monoclinic sulphur (space group P2_1/c) / vdW-DF / calculated minimum direct band gap 2.415 eV
zinc-blende CdSe (space group F-43m) / HSEsol / calculated minimum direct band gap 1.419 eV [experiment: band gap = 1.67 eV (zincblende)]
trigonal Zn4CdMgSe6 (space group P3m1), -2.25% uniaxial strain along [1-100] / DFT (PBEsol) / calculated minimum direct band gap 0.814 eV
orthorhombic Cd3GeS3Te (space group Amm2) / hybrid DFT (HSE06) / calculated minimum direct band gap 2.067 eV / mh* (harmonic average over directions) 0.656 m0
trigonal lead borophosphate (space group P3_121), +2.4% biaxial strain in the (10-10) plane / B3PW91 / calculated minimum direct band gap 6.233 eV / median energy of optical excitations 11.99 eV
monoclinic In2B2PAs3 (space group Cm) / hybrid DFT (HSE06) / calculated minimum direct band gap 0.419 eV
monoclinic ZnCu2SiTe3S (space group Pc) / DFT (r2SCAN) / calculated minimum direct band gap 0.663 eV
monoclinic Pb7SnSe4Te4 (space group Pm), -2.4% biaxial strain in the (010) plane / hybrid DFT (HSE06) / calculated minimum direct band gap 0.536 eV
orthorhombic C4H10N2O4 (space group P2_12_12_1), -1.5% biaxial strain in the (001) plane / r²SCAN+D3(BJ) / calculated minimum direct band gap 5.384 eV [experiment: unstrained C4H10N2O4 (P212121): optical gap = 5.1 eV (single crystal, UV-vis absorbance and diffuse reflectance edge)]
orthorhombic ordered Al0.5In0.5P0.25As0.25Sb0.5 (space group Amm2) / DFT (r2SCAN) / calculated minimum direct band gap 0.529 eV
hexagonal W3Se2Te4 (space group P-6m2), -1% biaxial strain in the (0001) plane / DFT (LDA) / calculated minimum direct band gap 0.461 eV
orthorhombic Al5InP6 (space group C222) / HSE06@PBE / calculated minimum direct band gap 2.344 eV
ilmenite cadmium metastannate, +1.2% uniaxial strain along [1-100] / GW (G0W0 from HSE06) / calculated minimum direct band gap 3.147 eV [experiment: unstrained CdSnO3 (ilmenite, R-3): band gap = 3.07 eV]
monoclinic C8H4N2S2 (space group P2_1/c), at 4.5 GPa / M08-SO / calculated minimum direct band gap 5.983 eV
orthorhombic copper zinc silicon sulfide (space group Pmn2_1) / hybrid DFT (HSE06) / calculated minimum direct band gap 2.706 eV / median energy of optical excitations 7.393 eV [experiment: smallest direct gap = 3.32 eV (wurtz-stannite, 300 K)]
CdHgZn4O6 (space group P3m1) / hybrid DFT (HSE06) / calculated minimum direct band gap 0.386 eV / mh* (harmonic average over directions) 0.883 m0
triclinic C5H6N2O5 (space group P-1), at 3 GPa / HSE06+D3(BJ) / calculated minimum direct band gap 3.672 eV / mh* (harmonic average over directions) 1.829 m0
trigonal HgB2C8N8 (space group P-3m1), at 1 GPa / r²SCAN+rVV10 / calculated minimum direct band gap 5.000 eV
monoclinic silicon (space group C2/m) / evGW0@r²SCAN / calculated minimum direct band gap 1.162 eV [experiment: Si (Fd-3m): smallest direct gap = 3.5 eV (single crystal, approximate)]
Zn4SSe2Te (space group P-4m2) / hybrid DFT (HSE06) / calculated minimum direct band gap 2.231 eV
orthorhombic C6H4FN3 (space group Fdd2) / DFT (LDA) / calculated minimum direct band gap 3.174 eV
trigonal ZnHg2Cd3Te6 (space group P3m1), +2.4% biaxial strain in the (0001) plane / hybrid DFT (HSE06) / calculated minimum direct band gap 0.717 eV / energy difference ΔE with respect to the unstrained lattice 8.626 meV per atom / average in-plane normal stress (+ tensile, − compressive) 1.722 GPa
tetragonal ordered Hf0.25Zr0.25Ti0.5O2 (space group P-42m) / DFT (LDA) / calculated minimum direct band gap 2.414 eV
hexagonal Ga2Sc3Na3N6 (space group P-6), +1.6% biaxial strain in the (0001) plane / hybrid DFT (HSE06) / calculated minimum direct band gap 1.062 eV
delafossite ScCuO2 (space group R-3m), +4.5% biaxial strain in the (0001) plane, other dimensions held / r²SCAN-L / calculated minimum direct band gap 2.365 eV [experiment: unstrained ScCuO2 (3-layer polytype, R-3m): optical gap = 3.88 eV (powder, UV-vis absorption spectra)]
monoclinic PbSnLa4O10 (space group P2/m) / hybrid DFT (HSE06) / calculated minimum direct band gap 2.848 eV / mh* (harmonic average over directions) 1.754 m0
SrAuS2 (space group C2/m) / hybrid DFT (HSE06) / calculated minimum direct band gap 1.889 eV
triclinic C10H8Br2Cl2Sb2Pt (space group P-1) / HSE03+SOC / calculated minimum direct band gap 0.609 eV
orthorhombic laughing gas (space group Pnma) / HSE06+D3 / calculated minimum direct band gap 7.728 eV
monoclinic HgAu2SiS3Se (space group Cm) / BEEF-vdW (remark: doubtful: it relaxed to a cell whose proportions differ from the given one's by over 8%) / calculated minimum direct band gap 0.637 eV
tetragonal AlAuGeSe4 (space group I-4) / WC / calculated minimum direct band gap 0.770 eV
rhombohedral Ba2SbBr (space group R-3m) / hybrid DFT (HSE06) / calculated minimum direct band gap 1.689 eV / G_VRH 11.77 GPa / aggregate Young's modulus Y (VRH) 29.82 GPa / elastic stiffness coefficient c11 42.78 GPa / elastic stiffness coefficient c12 15.32 GPa / elastic stiffness coefficient c13 14.15 GPa